DFT results

Compound	Space group	Method	Result	experiment
beta-GaSe	P63/mmc	HSE06+D3	calculated least direct gap 1.82 eV; density 5.21 g/cm³; energy above competing phases -84 meV/atom	smallest direct gap 1.97 eV (powder, diffuse reflectance), density 5.03 g/cm³ (hexagonal)
Ba3Hf2O7	I4/mmm	HSE06	calculated least direct gap 5.30 eV	-
Sn2MoO6	Cmmm	HSE06	calculated least direct gap 1.90 eV; density 6.71 g/cm³	-
Ga2Al4O8(O2)	Pnnm	HSE06	calculated least direct gap 5.72 eV	-
Bi4MgS7	Cm	HSE06	calculated least direct gap 1.79 eV	-
Sc2Ti2O7	Fd-3m	HSE06	calculated least direct gap 4.00 eV	-
LaAgOTe	P4/nmm	HSE06	calculated least direct gap 2.39 eV; density 7.25 g/cm³; energy above competing phases -12 meV/atom	-
LiNb3O8	P21/c	HSE06	calculated least direct gap 4.78 eV; calculated band gap with spin-orbit coupling 4.73 eV; density 5.00 g/cm³; energy above competing phases -2 meV/atom	band gap 3.89 eV (powder, optical absorption edge), band gap 3.76 eV (powder, diffuse reflectance)
AgCuAl2S4	I-4	HSE06	calculated least direct gap 3.07 eV	-
Zn2Ge3O8	P4332	HSE06	calculated least direct gap 4.63 eV; calculated band gap with spin-orbit coupling 4.58 eV	-
MgBeSe2	I-42d	HSE06	calculated least direct gap 3.63 eV; calculated band gap with spin-orbit coupling 3.51 eV	-
Cs3IO5	Cmcm	r²SCANh	calculated least direct gap 3.84 eV; calculated band gap with spin-orbit coupling 3.84 eV; density 5.07 g/cm³; energy above competing phases -58 meV/atom	-
Ba3Sn2O7	I4/mmm	HSE06	calculated least direct gap 3.95 eV; density 6.86 g/cm³; energy above competing phases -1 meV/atom	-
double perovskite Sr2InTaO6	-	HSE06	calculated least direct gap 6.00 eV	band gap 3.84 eV (powder, diffuse reflectance)
TeSe5	C2	HSE06	calculated least direct gap 1.86 eV; calculated band gap with spin-orbit coupling 1.63 eV	-
Cu2SiS3	Cmc21	HSE06+D3	calculated least direct gap 2.75 eV; density 4.08 g/cm³; energy above competing phases -32 meV/atom	density 3.81 g/cm³ (high-temperature form); Cu2SiS3 (Cc): band gap 2.56 eV (powder)
calcite lutetium borate	-	HSE06	calculated least direct gap 7.30 eV; calculated band gap with spin-orbit coupling 6.94 eV	-
HfZr3O8	I-42m	PBE0	calculated least direct gap 6.64 eV; calculated band gap with spin-orbit coupling 6.62 eV; density 7.21 g/cm³; energy above competing phases 36 meV/atom	-
Sc2CBr2	R-3m	HSE06+D3	calculated least direct gap 1.98 eV; calculated band gap with spin-orbit coupling 1.35 eV; density 4.57 g/cm³; energy above competing phases -69 meV/atom	-
zavaritskite (bismuth oxyfluoride)	-	HSE06	calculated least direct gap 4.51 eV; calculated band gap with spin-orbit coupling 4.04 eV	band gap 3.93 eV (powder, diffuse reflectance), band gap 3.4 eV
AgCdGaTe3	C222	HSE06	calculated least direct gap 0.94 eV	-
Cd2Si2As3P	C2	HSE06	calculated least direct gap 1.73 eV; calculated band gap with spin-orbit coupling 1.69 eV; density 4.79 g/cm³; energy above competing phases 3 meV/atom	-
thallium molybdate	C2	r²SCANh	calculated least direct gap 4.33 eV; calculated band gap with spin-orbit coupling 3.98 eV; density 6.90 g/cm³; energy above competing phases -88 meV/atom	-
Ba2Ag2Te3	C2/m	HSE06	calculated least direct gap 2.09 eV	-